With GGA-PBEsol, we obtain for CaTiSiO5 in C2/c a volume of 11.4 Å³/atom. When it is measured, the volume is 11.43 Å³/atom (diffraction).

With BLYP, we obtain for rhombohedral intermetallic NiAuCu$_2$ in R3m, rhombohedral a density of states within about 0.2 eV of the Fermi level of 0.642 states/eV per atom, a mean Fermi velocity of 4.709 10⁵ m/s, a spin polarisation near the Fermi level of -26.77 % and a largest spin moment on one atom of 0.222 μB.

Calculations on Ca2Rh3As in R-3m with HSE yield a volume of 17.4 Å³/atom.

Calculations on Sr2PbO4-type Cd$_2$SnO$_4$ ((100) plane strained biaxially by +2.4%) with r²SCAN yield an energy relative to the unstrained cell of 10.60 meV/atom and a mean in-plane stress, positive in tension of 5.374 GPa.

Calculations on Ca2Os2Ge2C in C2/m with HISS yield a volume of 17.9 Å³/atom.

With B3LYP, we obtain for trigonal InGa$_5$P$_5$As in P3m1, trigonal a calculated band gap of 2.05 eV.

Calculations on Ti4C5 in I4/m (on the lattice of Ti4N5) with DFT-LDA yield a density of states within about 0.2 eV of the Fermi level of 0.351 states/eV per atom.

Calculations on tetragonal Fe$_2$CoNiPd$_4$P$_4$ in I$\bar{4}$2m, tetragonal with GGA-PBEsol (remark: without LO-TO splitting) yield a top optical phonon of 462 cm-1.